{"formula": "HfPd2", "sg": "P6/mmm", "xc": "r2SCAN+SOC", "formation energy [eV/atom]": -0.5}
{"formula": "Mg3Nb2O8", "sg": "C2/m", "case": "-3% uniaxial strain along [001]", "xc": "HSE06", "volume [Å³/atom]": 12}
{"formula": "Mg2CdZn3Te6", "sg": "P3m1", "case": "+0.8% biaxial strain in the (0001) plane", "xc": "GGA-PBEsol", "remark": "without LO-TO splitting", "highest zone-center phonon [cm-1]": 283}
{"formula": "SnO2", "sg": "Pbca", "case": "+1.5% biaxial strain in the (001) plane, other dimensions held", "xc": "GGA-PBEsol", "lowest optical phonon at the zone centre (negative if imaginary) [cm⁻¹]": 69.71}
{"formula": "Hf4CuZnN2", "sg": "P-6m2", "xc": "PET-MAD-S 1.6 (machine-learned potential)", "volume [Å³/atom]": 15}
{"formula": "NaF2H", "sg": "P63/mmc", "xc": "TM", "volume [Å³/atom]": 11, "observed": "NaF2H (R-3m): volume = 11.98 Å³/atom (diffraction)"}
{"formula": "WNbS4", "sg": "P-6m2", "xc": "r2SCAN+D3(BJ)", "lowest optical phonon at the zone centre (negative if imaginary) [cm⁻¹]": 25.97}
{"formula": "MgScHf", "sg": "P4/nmm", "xc": "HISS", "volume [Å³/atom]": 23}
{"formula": "Lu2PdAg", "sg": "P4/mmm", "xc": "HSE03", "elastic constant C33 [GPa]": 115.2, "elastic constant C44 [GPa]": 35.39, "Poisson's ratio (Hill average)": 0.313, "longitudinal speed of sound in a polycrystal [km/s]": 3.483, "transverse speed of sound in a polycrystal [km/s]": 1.818, "elastic Debye temperature [K]": 217.2}
{"formula": "Cd5SeTe4", "sg": "Imm2", "xc": "PET-OMat-S (machine-learned potential)", "formation energy [eV/atom]": -0.5}
{"formula": "LaSbO4", "sg": "I41/a", "xc": "HSE06", "remark": "without LO-TO splitting", "highest zone-center phonon [cm-1]": 756}
{"formula": "As2SSe2", "sg": "R-3m", "case": "-1.5% biaxial strain in the (0001) plane", "xc": "SevenNet-l3i5+D3(BJ) (machine-learned potential)", "volume [Å³/atom]": 20}
{"formula": "W2Al2S7O", "sg": "Imm2", "xc": "r²SCAN", "volume [Å³/atom]": 19}
{"formula": "Fr2MoOCl5", "sg": "I4mm", "xc": "HISS", "volume [Å³/atom]": 32}
{"formula": "CaAgN", "sg": "P42/mmc", "xc": "GGA-PBEsol", "elastic constant C33 [GPa]": 105.8, "elastic constant C44 [GPa]": 27.44, "Poisson's ratio (Hill average)": 0.290, "longitudinal speed of sound in a polycrystal [km/s]": 5.221, "transverse speed of sound in a polycrystal [km/s]": 2.837, "elastic Debye temperature [K]": 366.3}
{"formula": "PdPtGe", "sg": "P63mc", "xc": "PET-OMat-S (machine-learned potential)", "remark": "without LO-TO splitting", "highest zone-center phonon [cm-1]": 216}
{"formula": "MgCd3S2Te2", "sg": "Amm2", "xc": "LDA", "formation energy [eV/atom]": -0.6}
{"formula": "LaRh2Si2N", "sg": "I4/mmm", "xc": "HISS", "density of states within about 0.2 eV of the Fermi level [states/eV per atom]": 0.234}
{"formula": "BaAgSb", "sg": "P63/mmc", "xc": "HSE06", "theoretical band gap [eV]": 0.5}
{"formula": "SrSn2", "sg": "Pnma", "xc": "GGA-PBEsol", "density of states within about 0.4 eV of the Fermi level [states/eV per atom]": 0.330, "highest zone-centre vibration of the computed cell [cm⁻¹]": 175.4}
{"formula": "KLiCdO2", "sg": "P3m1", "xc": "HSE06", "theoretical band gap [eV]": 2.7}
{"formula": "SrAuCuGe2", "sg": "I-4m2", "xc": "GGA-PBEsol", "density of states within about 0.2 eV of the Fermi level [states/eV per atom]": 0.314}
{"formula": "PtAl7", "sg": "P-1", "xc": "EAM (force field)", "volume [Å³/atom]": 16}
{"formula": "SrCaSi", "sg": "F-43m", "xc": "LDA", "formation energy [eV/atom]": -0.4}
{"formula": "LaPd2Ga", "sg": "P63/mmc", "xc": "r²SCAN", "density [g/cm³]": 8.496, "mean distance to the nearest neighbour [Å]": 2.746, "lattice constant a [Å]": 4.438, "lattice constant c [Å]": 9.658, "mean distance from the La site to its 8 nearest neighbours [Å]": 3.101}
{"formula": "IrCu3Al2", "sg": "Cmmm", "xc": "r²SCAN", "remark": "without LO-TO splitting", "highest zone-center phonon [cm-1]": 357}
{"formula": "YScAl2N4", "sg": "C2/m", "xc": "GGA-PBEsol", "hole mass (harmonic mean over directions) [m_e]": 0.472, "shear modulus (Hill average) [GPa]": 114.8, "Young's modulus (Hill average) [GPa]": 289.7, "Poisson's ratio (Hill average)": 0.261, "longitudinal speed of sound in a polycrystal [km/s]": 8.613}
{"formula": "MoSiN2", "sg": "P3m1", "case": "on the lattice of MoAlN2", "xc": "LDA", "density of states within about 0.2 eV of the Fermi level [states/eV per atom]": 0.174, "mean Fermi velocity [10⁵ m/s]": 1.317}
{"formula": "HfPtSi", "sg": "Pnma", "xc": "r²SCAN", "formation energy [eV/atom]": -1.2}
{"formula": "TiIrCu", "sg": "I4mm", "xc": "MACE-MPA-0 (machine-learned potential)", "formation energy [eV/atom]": -0.5}
{"formula": "MgNiSb", "sg": "F-43m", "case": "on the lattice of InNiSb", "xc": "GGA-PBEsol", "magnetic moment [μB/atom]": 0.0}
{"formula": "Zr2NbCN", "sg": "C2", "xc": "HSE12s", "theoretical band gap [eV]": 0.0}